DFT results

Slack's formula on r²SCAN's elastic constants run on Al2AcLaO6 (P4/mmm) finished: Slack-model lattice thermal conductivity κL at 300 K = 33.4 W/(m K)
DFT (r2SCAN) run on Pt3LaB (P4mm) finished: volume per atom = 17 Å3/atom
DFT (r2SCAN) run on ZnCdO2 (Pmc21), temperature: 300 finished: lattice thermal conductivity along the most conductive direction at 300 K (BTE, r2SCAN) = 13.28 W/(m K), direction-averaged phonon thermal conductivity of the isotopically pure crystal at 300 K from the Boltzmann transport equation with r2SCAN = 11.66 W/(m K), τ_4ph⁻¹/τ_tot⁻¹ for heat-carrying modes (r2SCAN-BTE, T = 300 K) = 13.9 %, phonon mean free path at 50% cumulative lattice thermal conductivity at 300 K (BTE, r2SCAN) = 27.9 nm, r2SCAN-BTE κl ∥ a at 300 K = 13.28 W/(m K), r2SCAN lattice thermal conductivity κL in the b direction at 300 K from the phonon Boltzmann equation = 8.50 W/(m K)
r²SCAN, from the optical spectrum run on Tb12P3Se10 (R3), wavelength: 555, thickness: 200 finished: Drude plasma energy ħω_p = 3.26 eV
DFT (r2SCAN) run on Al4Ga3Cu3 (Im-3m) finished: B0 = 92 GPa
r²SCAN+U run on Pa7Cu3O19 (P63/m) finished: calculated Eg (direct) = 2.22 eV
DFT (r2SCAN) run on Sn4RuMg (I4/mcm) finished: average interband ε2 from 800 to 2500 nm = 25.8, average 700–1350 nm optical absorption per particle volume for a small spherical nanoparticle in water = 2.0 μm² per μm³, average 400–700 nm optical absorption per particle volume for a small spherical nanoparticle in water = 9.0 μm² per μm³
DFT (r2SCAN) run on half-Heusler BiCoHf finished: net magnetization = 0.0 μB/atom
DFT (r2SCAN) run on Nb3CuO8 (Ibam) finished: net magnetization = 0.0 μB/atom
hybrid DFT (HSE06) run on IrPTe (R3) finished: formation energy per atom = -0.7 eV per atom
DFT (r2SCAN) run on ZnAuCs (R-3m), (11-20) surface finished: E_surf = 0.3 J/m²
r²SCAN with the coupling to phonons run on Cd3Ni3Mg2 (P4/mmm), spin-orbit: if heavy finished: r2SCAN electronic specific heat coefficient γ, including any spin-orbit correction = 10.67 mJ/(mol K²)
DFT (r2SCAN) run on Ru2BaO6 (P-31m) finished: calculated band-gap energy = 0.9 eV
DFT (r2SCAN) run on Zn3Fe (R-3m) finished: largest local moment = 2.73 μB, Js = 0.11 T, spin polarization ratio at the Fermi energy (absolute value) = 1 %, energy by which FM order is favored over the best competing order = -25 meV per magnetic atom
r²SCAN+rVV10 run on zinc arsenide (I41/acd) finished: volume per atom = 20 Å3/atom [measured: Zn3As2 (Pn-3m): volume = 19.61 Å³/atom (diffraction)]
DFT (r2SCAN) run on Be2GeO4 (R-3), temperature: 300 finished: c-axis phonon thermal conductivity κph at T = 300 K (Boltzmann transport equation, r²SCAN meta-GGA) = 40.92 W/(m K), relative increase in r²SCAN κ_lat at T = 300 K on removing phonon-isotope scattering = 5.2 %